At the PET-MAD-S 1.6 (machine-learned potential) level, rhombohedral Hg4Se3Te in R3m shows a lowest ω_opt(Γ) (< 0 if imaginary) of 18.24 1/cm.
According to Stillinger-Weber (force field), 2H-ZnS (under biaxial strain of +3% in the (11-20) plane) (remark: without LO-TO splitting) has a highest optical phonon frequency at Γ of 460 1/cm. Experiment gives unstrained ZnS (F-43m) a highest zone-centre phonon of 278 cm⁻¹ (at 16 K, by Raman scattering).
According to PET-OMat-S+D3(BJ) (machine-learned potential), tetragonal Ga4C2SSe in I-4 (lattice parameters set to Al4C2SSe values) has a K_0 of 123 GPa.
At the rVV10 level, triclinic C7H9NO2Se in P1 (under uniaxial strain of -1.2% in the [001] direction) shows a ΔE vs. the undeformed cell of 0.183 meV per atom and a σ (uniaxial, tension positive) of -0.543 GPa.
According to PBEsol, UCoP2 in I4/mmm has an elastic tensor component C13 of 127.3 GPa, an elastic tensor component C33 of 159.8 GPa, an elastic tensor component C44 of 130.2 GPa, a maximum local spin moment of 0.778 μB, a ν (Hill average) of 0.277 and a v_L (polycrystal) of 5.007 km/s.
At the HSE06 level, SbB4P5 in R3m (remark: doubtful: it includes the strain energy of another functional's geometry) shows a heat of formation of -0.23 eV per atom.
At the HSE06 level, monoclinic Y2Si2O7 in C2/m (lattice parameters set to La2Si2O7 values) shows a calculated bandgap energy of 5.84 eV.
According to HSE06, Ag in Fm-3m (-0.75% biaxial strain in the (111) plane) has a calculated bandgap energy of 0.00 eV. Measurements on unstrained Ag (Fm-3m) find a band gap of 0 eV (a metal, no gap).
According to r2SCAN+rVV10, triclinic C12H12Br4CuN2 in P-1 (remark: doubtful: a missing or small moment may come from starting with too little spin, or none) has a density of states within about 0.4 eV of the Fermi energy of 0.086 states/eV per atom.
According to HSE06, monoclinic MgAgGaSe3 in Cm has a calculated smallest direct gap of 1.351 eV and a hole effective mass (harmonic mean over directions) of 0.814 m0.
According to DSH, monoclinic C12H16CdN2S8 in C2/m (under biaxial strain of -0.8% in the (010) plane) has a calculated smallest direct gap of 3.611 eV.
At the r²SCAN level, tetragonal Ba2PdF6 in I4/mmm shows a density of 5.801 g/cm^3, an average nearest-neighbor distance ⟨d_NN⟩ of 2.314 Å, a unit-cell parameter a of 4.362 Å, a unit-cell edge length c of 14.90 Å and an average distance from the Pd site to its 6 nearest neighbors of 2.121 Å.
According to HSE06, orthorhombic Nb2PtAg3 in Pmm2 (remark: doubtful: it includes the strain energy of another functional's geometry) has a heat of formation of 0.03 eV per atom.
According to HSE12, WAu3 in Pmmn has a volume per atom of 16.7 Å³ per atom.
At the PET-OMat-S+D3(BJ) (machine-learned potential) level, C7H5NO5 in P-1 (-1.6% biaxial strain in the (100) plane) shows a volume per atom of 9.7 Å³ per atom. As measured, unstrained C7H5NO5 (P-1) has a volume of 9.91 Å³/atom (120 K, diffraction).
At the SevenNet-l3i5 (machine-learned potential) level, monoclinic SnGe4S5 in C2/m (remark: without LO-TO splitting) shows a highest optical phonon frequency at Γ of 234 1/cm.
According to HSE06, orthorhombic RuCo2GeSi2 in Amm2 (remark: doubtful) has a volume per atom of 11.7 Å³ per atom.
According to HSE06, tetragonal Ba6ZnAu in I4/mmm has a heat of formation of -0.20 eV per atom.
At the HSE06 level, monoclinic ThZrTiO6 in Cm (under uniaxial strain of -0.8% in the [100] direction) shows a calculated smallest direct gap of 5.117 eV, a hole effective mass (harmonic mean over directions) of 1.492 m0, a ΔE vs. the undeformed cell of 0.434 meV per atom and a σ (uniaxial, tension positive) of -1.288 GPa.
At the r2SCAN+D3(BJ) level, monoclinic ZrSeTe in C2/m (under uniaxial strain of -0.8% in the [010] direction) shows a volume per atom of 28.3 Å³ per atom.
According to GFN1-xTB (tight binding), Ga5NP4 in Imm2 has a lowest ω_opt(Γ) (< 0 if imaginary) of 72.74 1/cm.
According to PET-OMat-S+D3(BJ) (machine-learned potential), monoclinic Hg4SnTe4Se in Cm has a volume per atom of 34.9 Å³ per atom.
At the MS1 level, In2Pb3S3Te3 in R3m (remark: doubtful: it includes the strain energy of another functional's geometry) shows a heat of formation of -0.31 eV per atom.
At the PBEsol level, B1 NaF shows a hole effective mass (harmonic mean over directions) of 2.335 m0.
At the r²SCAN level, orthorhombic NiAl3 in Pmmm (biaxially strained by +1.6% in the (001) plane, cell otherwise fixed) shows a lowest ω_opt(Γ) (< 0 if imaginary) of 142.4 1/cm.
According to PBEsol, tetragonal CsLiHgTe2 in I-4m2 has an elastic tensor component C13 of 13.07 GPa, an elastic tensor component C33 of 28.81 GPa, an elastic tensor component C44 of 11.34 GPa, a ν (Hill average) of 0.257, a v_L (polycrystal) of 2.456 km/s and a transverse wave speed c_T in a polycrystalline solid of 1.403 km/s.
According to TASK, Ti3Pt4Bi4 in I-42m (-1% biaxial strain in the (100) plane) has a calculated bandgap energy of 0.72 eV.
At the revM06 level, monoclinic Bi3SbS3 in P2_1/m (under biaxial strain of +2% in the (100) plane) shows a calculated smallest direct gap of 2.263 eV.
According to optB86b-vdW, trigonal InMnVBr6 in P312 has a net magnetic moment μ of 0.78 μB/atom.
According to MACE-MPA-0 (machine-learned potential), tetragonal CaCu2Si2 in I4/mmm (at p = 16 GPa) has a volume per atom of 14.6 Å³ per atom. When CaCu2Si2 (I4/mmm) at ambient pressure is measured, the volume is 16.32 Å³/atom (diffraction).
At the r²SCAN level, Ta7Ni in Im-3m shows a density of states within about 0.2 eV of the Fermi energy of 0.998 states/eV per atom.
According to BLYP, tetragonal Ca3AsBrCl2 in P4/mmm has a volume per atom of 29.8 Å³ per atom.